PBEsol gives rammelsbergite (NiAs2) a V/N of 16.1 Å^3/atom. Experiment gives it a volume of 16.29 Å³/atom (diffraction).
PET-OMat-S (machine-learned potential) predicts that PtCu5 [P-3m1, #164] has a V/N of 12.7 Å^3/atom.
PBEsol predicts that Hf6NbVN8 [P2/m, #10] has a V/N of 10.9 Å^3/atom.
PBE gives GaSc2BN4 [Aem2, #39] a V/N of 10.9 Å^3/atom.
PBEsol predicts that ZrNi4As2 [P4_2/mnm, #136] has a V/N of 13.0 Å^3/atom.
PBEsol gives HInO2 [Pmn2_1, #31] a V/N of 9.8 Å^3/atom. As measured, it has a volume of 9.80 Å³/atom (diffraction).
PBE gives ordered In0.5Al0.5N [P3m1, #156] a V/N of 13.3 Å^3/atom.
PBEsol predicts that Ta3WO8 [C2/m, #12] has a V/N of 11.5 Å^3/atom.
SevenNet-l3i5 (machine-learned potential) predicts that 4H-SrMnO3 (remark: not the ground state) has a V/N of 12.3 Å^3/atom. Measurements on SrMnO3 (P63/mmc) find a volume of 11.64 Å³/atom (diffraction).
rev-vdW-DF2 predicts that α-GeSe has a V/N of 23.4 Å^3/atom. Experiment gives it a volume of 22.57 Å³/atom (diffraction).
PBE+D3(BJ) gives tetragonal FeTe [P4/nmm, #129] a V/N of 20.4 Å^3/atom. Measurements on FeTe (P63/mmc) find a volume of 17.67 Å³/atom (diffraction).
PBEsol gives In2GaAs3 [I-4m2] a V/N of 26.3 Å^3/atom.